In experiments on TaC (Fm-3m) at ambient pressure, the volume is 11.04 Å³/atom (diffraction). Calculations on rocksalt tantalum carbide (3 GPa) with revTPSS yield a volume of 10.9 A^3/atom.
Calculations on MoWS4 (P-6m2, no. 187) (1.5 GPa) with PBE+D3(BJ) yield a volume of 16.9 A^3/atom.
Calculations on BVSi2 (R3m, no. 160) (8 GPa) with PBE yield a volume of 11.9 A^3/atom.
Experiment gives unstrained CdTe (F-43m) a volume of 34.01 Å³/atom (diffraction). With PBE, we obtain for cadmium telluride (+1.6% uniaxial strain parallel to [001]) a volume of 36.0 A^3/atom.
With PBEsol, we obtain for Pb2LiO6I (Fm-3m, no. 225) a volume of 12.4 A^3/atom.
In experiments on Ru (P63/mmc), the volume is 13.57 Å³/atom (diffraction). Calculations on ruthenium (Fm-3m, no. 225) with GFN1-xTB (tight binding) yield a volume of 14.1 A^3/atom.
With RPBE, we obtain for epsilon-Hf3N2 (+2% uniaxial strain parallel to [0001]) a volume of 14.5 A^3/atom.
With PBEsol, we obtain for Hg2STe (P4/nmm) (at 3 GPa) a volume of 23.2 A^3/atom.
Calculations on GeSi5 (P3m1, no. 156) (biaxial ε∥ = -2%, (0001) plane) with PET-OMAD-S (machine-learned potential) yield a volume of 19.8 A^3/atom.
With PBEsol, we obtain for Ga2ScYO6 (P-3m1, no. 164) (biaxial ε∥ = +3%, (10-10) plane) a volume of 12.0 A^3/atom.
Calculations on HfWO4 (P4/mmm) with PBEsol yield a volume of 10.1 A^3/atom.
Calculations on Li5PS4Cl2 (Amm2) (+1.5% uniaxial strain along [010]) with PET-MAD-S 1.6+D3(BJ) (machine-learned potential) yield a volume of 18.0 A^3/atom.
With LDA, we obtain for GaAl (P4/mmm, no. 123) (8 GPa) a volume of 14.9 A^3/atom.
Calculations on Fe2PtNi (Cmmm) with PBEsol yield a volume of 12.3 A^3/atom.
With r2SCAN, we obtain for GeSiO4 (P2, no. 3) (-0.5% uniaxial strain parallel to [001]) a volume of 13.0 A^3/atom.
With PBEsol, we obtain for Fe2Si3 (P-4c2, no. 116) (biaxial ε∥ = +1.5%, (001) plane) a volume of 11.9 A^3/atom.